Calculated properties

Formula, Symmetry, Case, lab value, Method, Remark, Result
Ni5 Sc1, F4̄3m, -, -, DFT-PBEsol, -, DOS within ~0.2 eV of EF 1.427 states/eV per atom; G_VRH 87.83 GPa; E_VRH 227.7 GPa; C11 286.9 GPa; C12 136.3 GPa; C44 97.33 GPa
Ca1 P1 Rh1, P6̄m2, -, -, MS2, doubtful, DOS within ~0.2 eV of EF 0.725 states/eV per atom
Au1 Hf1 In1 Ir1, F4̄3m, same cell size and shape as HfIrCuIn, -, rMS-RPBEl, -, DOS within ~0.2 eV of EF 0.500 states/eV per atom; Fermi velocity averaged over the Fermi surface 5.597 10⁵ m/s
Al3 Co1 Sc3 Sn2, P6̄2m, same cell size and shape as Sc₃CoAl₃Ge₂, -, DFT-PBEsol, -, DOS within ~0.2 eV of EF 0.298 states/eV per atom
La2RhZnC, P4/mmm, -, -, r²SCAN+D3(BJ)+SOC, -, DOS within ~0.2 eV of EF 0.616 states/eV per atom
Pt, Fm3̄m, -, -, DFT-HSE06, -, DOS within ~0.2 eV of EF 1.434 states/eV per atom; Fermi velocity averaged over the Fermi surface 5.001 10⁵ m/s
Ga3 In1 P2 Sb2, P3m1, -, -, DFT-r2SCAN, -, DOS within ~0.2 eV of EF 0.030 states/eV per atom
TiVAl2, P4/mmm, -, -, r²SCAN+SOC, -, DOS within ~0.2 eV of EF 0.622 states/eV per atom; Fermi velocity averaged over the Fermi surface 3.569 10⁵ m/s
Y2BiTe, R-3m, -, -, WC, -, DOS within ~0.2 eV of EF 0.425 states/eV per atom; Fermi velocity averaged over the Fermi surface 6.267 10⁵ m/s
C1 Ge1 Hf3, Cmcm, -, -, r²SCAN+rVV10, -, DOS within ~0.2 eV of EF 0.445 states/eV per atom
In1 Pb1, P4/mmm, -, -, DFT-r2SCAN, -, DOS within ~0.2 eV of EF 0.490 states/eV per atom; Fermi velocity averaged over the Fermi surface 12.77 10⁵ m/s
Cl5 Fr2 O1 W1, I4mm, "(001) plane strained biaxially by +3%, remaining dimensions unchanged", -, DFT-r2SCAN, "doubtful: the average over energy may be far from the value at the Fermi level itself, and can even change the other way", DOS within ~0.2 eV of EF 0.552 states/eV per atom
RuO2, P42/mnm, -, "plasma energy 5.22 eV (Drude term of Drude-Lorentz fit, bulk), plasma energy 3.16 eV (in the basal plane, reflectivity)", DFT (LDA), -, "DOS within ~0.2 eV of EF 0.590 states/eV per atom; direction-averaged ωp 3.579 eV; Drude ħω_p (ab-plane component) 3.593 eV; c-axis unscreened plasma energy 3.552 eV; product of resistivity and electron mean free path, averaged over directions 11.97 10⁻¹⁶ Ω m²; ab-plane ρ × λ 12.18 10⁻¹⁶ Ω m²"
In1 Mg2 Rh4 Ti1, P4/mmm, -, -, rVV10, "doubtful: the average over energy may be far from the value at the Fermi level itself, and can even change the other way", DOS within ~0.2 eV of EF 0.256 states/eV per atom
Mg3Cu2ZnSi2, P3m1, -, -, rVV10, -, DOS within ~0.2 eV of EF 0.313 states/eV per atom
NiGa2Al6, P-62m, -, -, r²SCAN-L, -, DOS within ~0.2 eV of EF 0.216 states/eV per atom
Al4 Cu1 Mo1, R3̄m, -, -, rMS-RPBEl, -, DOS within ~0.2 eV of EF 0.468 states/eV per atom
Al1 In2 Mg1, I4̄m2, -1.5% equibiaxial strain in (001), -, TM, -, DOS within ~0.2 eV of EF 0.393 states/eV per atom; Fermi velocity averaged over the Fermi surface 12.89 10⁵ m/s; avg. in-plane stress (+ = tension) -1.434 GPa
As2 Ca1 Cu2 La1, P3̄m1, -, -, optB88-vdW, "doubtful: the average over energy may be far from the value at the Fermi level itself, and can even change the other way", DOS within ~0.2 eV of EF 0.334 states/eV per atom
ZrNb3C3, R3m, at 3 GPa, -, optB86b-vdW, "doubtful: the average over energy may be far from the value at the Fermi level itself, and can even change the other way", DOS within ~0.2 eV of EF 0.638 states/eV per atom
ScAu5, P-62m, -, -, HISS, "doubtful: the average over energy may be far from the value at the Fermi level itself, and can even change the other way", DOS within ~0.2 eV of EF 0.392 states/eV per atom
ZrTaAlC, P-6m2, -, -, revTPSS, -, DOS within ~0.2 eV of EF 0.384 states/eV per atom; energy relative to the P63mc phase 9.35 meV atom⁻¹
SrAg5, F-43m, -, -, vdW-DF, -, DOS within ~0.2 eV of EF 0.430 states/eV per atom
Au1 Cu1 In4, I422, -, -, SCAN+rVV10, -, DOS within ~0.2 eV of EF 0.342 states/eV per atom
C2 Sn1 Zn1 Zr4, P6̄m2, -, -, DFT-PBEsol, -, DOS within ~0.2 eV of EF 0.566 states/eV per atom; G_VRH 63.32 GPa; E_VRH 163.0 GPa; C11 245.5 GPa; C12 88.28 GPa; C13 69.03 GPa
HfRhCuZn, I-4m2, -, -, SCAN, -, DOS within ~0.2 eV of EF 0.310 states/eV per atom; Fermi velocity averaged over the Fermi surface 3.041 10⁵ m/s
Ba1 Cd2 Sr1 Zn2, P3̄m1, -, -, WC, doubtful, DOS within ~0.2 eV of EF 0.770 states/eV per atom
Al5 Co1 Y1, P4/mmm, +1% uniaxial strain parallel to [100], -, DFT (LDA), -, DOS within ~0.2 eV of EF 0.276 states/eV per atom
Se6 Sn2 Zr1, R3̄, -, -, rVV10, -, DOS within ~0.2 eV of EF 0.344 states/eV per atom
Se4 Sn2 Te2 Ti1, C2/m, under 6 GPa, -, DFT (LDA), -, DOS within ~0.2 eV of EF 0.405 states/eV per atom
Be2Zr, P6/mmm, -, -, DFT-PBEsol, -, "DOS within ~0.2 eV of EF 0.652 states/eV per atom; Fermi velocity averaged over the Fermi surface 3.962 10⁵ m/s; direction-averaged ωp 4.658 eV; Drude ħω_p (ab-plane component) 4.143 eV; c-axis unscreened plasma energy 5.548 eV; product of resistivity and electron mean free path, averaged over directions 9.831 10⁻¹⁶ Ω m²"
Ga1 Hf2 Mn3, R3̄m, +1% equibiaxial strain in (0001), -, HISS, -, DOS within ~0.2 eV of EF 0.461 states/eV per atom; strain energy Es 3.819 meV atom⁻¹; avg. in-plane stress (+ = tension) 4.225 GPa